r²SCAN predicts that KGe₃AsSe₅ (P1, triclinic) has a formation energy of -0.45 eV atom⁻¹.
r²SCAN gives stannite SnCdCu₂Se₄ (I4̄2m, tetragonal) a density of 5.70 g/cm3, a decomposition energy ΔEd (compound minus competing phases) of 5 meV/atom, an energy of cohesion of 3.23 eV atom⁻¹ and a density of states at the Fermi level of 0.00 per eV per atom. Measurements on it find a density of 5.78 g/cm³ (tetragonal, calculated from lattice parameters, X-ray).
PBE predicts that HfAs (Fm3̄m, cubic) has a cell volume per atom of 19.9 Å3/atom.
PBE gives AuNaS (Fddd, orthorhombic) a cell volume per atom of 23.6 Å3/atom.
PBE gives Zr3Fe (Cmcm) a cell volume per atom of 20.0 Å3/atom. In experiments on it, the volume is 20.09 Å³/atom (diffraction).
r2SCAN+rVV10 predicts that CoNi₃TlO₈ (R3̄m, rhombohedral) has a bulk elastic modulus of 70 GPa.
r2SCAN+rVV10 predicts that AgOCN (P2₁/m, monoclinic) has a calculated smallest direct gap of 3.45 eV.
PBEsol+DMFT at 600 K with a fixed double counting, paramagnetic predicts that SnInNi₆ (P6̄m2, hexagonal) (double counting: fixed, kelvin: 600) has a DMFT gap in the paramagnetic phase of 0.0 eV, a DMFT mass enhancement of 1.6, a γ_DMFT per f.u. of 19.3 mJ/(mol K²), a DMFT long-time local moment along one axis in the paramagnetic state, maximum over sites of 0.1 Bohr magnetons and a largest DMFT instantaneous local moment m_inst along the spin quantisation axis of 0.99 Bohr magnetons.
PBEsol+DMFT at 600 K with a fixed double counting, paramagnetic predicts that Co₂KTe₂ (Cmmm, orthorhombic) (double counting: fixed, kelvin: 600) has a DMFT long-time local moment along one axis in the paramagnetic state, maximum over sites of 1.3 Bohr magnetons and a largest DMFT instantaneous local moment m_inst along the spin quantisation axis of 1.76 Bohr magnetons.
the learned potential PET-OMATPES (at r2SCAN+rVV10's structures) gives Pt₂CaO₄ (P4₂/mmc, tetragonal) a formation energy calculated with a machine-learned force field (MLFF) of -1.367 eV atom⁻¹, an energy in excess of the mixture or the other attempt from a machine-learned interatomic potential of 117 meV/atom and a P_MLIP (DFT cell) of 3 GPa.
r2SCAN+rVV10 gives cubic perovskite MnPbO₃ a cell volume per atom of 11.1 Å3/atom.
r2SCAN+rVV10 gives Cu₂F₅ (C2/c, monoclinic) a spin polarisation of the current along its most favourable direction of 0.0 %, a largest altermagnetic splitting between spin-up and spin-down bands of 0.00 eV, an average altermagnetic (AM) splitting of opposite-spin bands of 0.000 eV and an energy of the lowest non-altermagnetic order relative to the lowest altermagnetic order of -102.7 meV per magnetic atom.
r2SCAN+D4 predicts that W2SeS3 (P-6m2) has a cell volume per atom of 18.8 Å3/atom.
an optimally tuned hybrid (PBE-based, with a spin-orbit correction) gives TaLi₃Se₄ (P4̄3m, cubic) a calculated energy difference ΔEg between the smallest direct and fundamental band gaps using the optimally tuned (OT) hybrid of 0.34 eV.
r2SCAN+rVV10 gives SrI₂ (R3̄m, rhombohedral) a density of 4.16 g/cm3 and an energy of cohesion of 3.55 eV atom⁻¹. As measured, SrI2 (Pbca) has a density of 4.55 g/cm³ and a cohesive energy of 225.5 kcal/mol, or 3.26 eV per atom.
r²SCAN gives Nb₂CaO₆ (Pmc2₁, orthorhombic) a cell volume per atom of 13.0 Å3/atom. When Nb2CaO6 (Pbcn) is measured, the volume is 12.41 Å³/atom (diffraction).